{"compound": "Ba2Cu2Cd2Te5", "space_group": "P1", "system": "at 1 GPa", "method": "PET-OMAD-S (machine-learned potential)", "average volume per atom [A^3/atom]": 30}
{"compound": "ScPTe", "space_group": "#129", "method": "SCAN+rVV10", "average volume per atom [A^3/atom]": 23}
{"compound": "In3P2Sb", "space_group": "I4/mmm", "system": "at 3 GPa", "method": "MACE-MPA-0 (machine-learned potential)", "average volume per atom [A^3/atom]": 23}
{"compound": "Al₄Ga₂Sb₃As₃", "space_group": "#156", "method": "GAM", "average volume per atom [A^3/atom]": 28}
{"compound": "C₅H₅Br₂N", "space_group": "#29", "system": "under an applied pressure of 1.5 GPa", "method": "HSE06+D3(BJ)", "average volume per atom [A^3/atom]": 12, "measured": "C5H5Br2N (Pca21) at ambient pressure: volume 13.58 Å³/atom (297 K, diffraction)"}
{"compound": "Mg3Cd2ZnS6", "space_group": "P3m1", "method": "DFT-HSE06", "average volume per atom [A^3/atom]": 23}
{"compound": "SnIn₃Ni₁₂", "space_group": "#123", "method": "r2SCAN+rVV10", "average volume per atom [A^3/atom]": 12}
{"compound": "TaMg₂N₃", "space_group": "#15", "system": "[010] axis strained uniaxially by -1.5%", "method": "DFT-PBEsol", "average volume per atom [A^3/atom]": 12}
{"compound": "Fe₂Ca₂N₃", "space_group": "#12", "system": "[010] axis strained uniaxially by -2.4%", "method": "DFT-r2SCAN", "average volume per atom [A^3/atom]": 12}
{"compound": "Ti2SnN", "space_group": "P63/mmc", "method": "DFT-PBEsol", "average volume per atom [A^3/atom]": 14}
{"compound": "Ti₂ZrGeO₈", "space_group": "#8", "method": "MACE-MPA-0+D3(BJ) (machine-learned potential)", "average volume per atom [A^3/atom]": 12}
{"compound": "TaFePb₂O₆", "space_group": "#25", "system": "[001] axis strained uniaxially by +1%", "method": "DFT-PBEsol", "remark": "not the ground state", "average volume per atom [A^3/atom]": 13}
{"compound": "Ni₃PdTi₂HfP₄", "space_group": "#6", "system": "under an applied pressure of 2 GPa", "method": "DFT-r2SCAN", "average volume per atom [A^3/atom]": 14}
{"compound": "Bi₂PtMnO₈", "space_group": "#65", "method": "PET-OMat-S (machine-learned potential)", "average volume per atom [A^3/atom]": 13}
{"compound": "MgTeMoO₆", "space_group": "#18", "system": "+3% isotropic strain within the (001) plane", "method": "rev-vdW-DF2", "average volume per atom [A^3/atom]": 14, "measured": "unstrained MgTeMoO6 (P21212): volume 13.12 Å³/atom (296 K, diffraction)"}
{"compound": "Cu₈W", "space_group": "#139", "method": "BEEF-vdW", "average volume per atom [A^3/atom]": 13}